First-principles data

At the GFN1-xTB (tight binding) level, GaN (at 7.5 GPa) shows a mean atomic volume of 12.1 A^3/atom. In the lab, GaN (P63mc) at ambient pressure shows a volume of 11.52 Å³/atom (diffraction). According to r2SCAN meta-GGA, α-CuInSe2 (+2.25% shear strain between [100] and [001]) has an average nearest-neighbor distance of 2.470 Å, a shortest Cu–neighbor distance in the first coordination shell of 2.420 Å and a longest Cu bond length in the first coordination shell of 2.427 Å. According to DFT (PBEsol), Zr2Ti3N5 in R-3m has a mean atomic volume of 10.3 A^3/atom. At the r²SCAN+D3(BJ) level, PtSeS in P3m1 (+3% biaxial strain in the (0001) plane, other dimensions held) shows an elastic strain energy of 26.16 meV atom⁻¹ and a mean biaxial stress (tension positive) of 6.698 GPa. At the DFT (PBE) level, HfZr3O8 in P1 (-1.5% uniaxial strain along [001]) shows a longest Hf bond length in the first coordination shell of 2.245 Å and a mean lateral strain ε_lat of 0.328 %. At the HSE06 hybrid DFT level, an ultrathin sheet of MgI2 shows a CBM depth below vacuum of 2.41 eV. At the PET-OMat-S (machine-learned potential) level, Pd2GaAl3 in Fmm2 shows a lowest zone-center optical phonon frequency (negative if imaginary) of 68.11 cm⁻¹. According to DFT (PBE), an ultrathin sheet of In2TeSe (+2% biaxial strain in its plane) has an elastic strain energy of 5.037 meV atom⁻¹ and an average in-plane stress σ_2D (+ tensile, − compressive) of 1.003 N/m.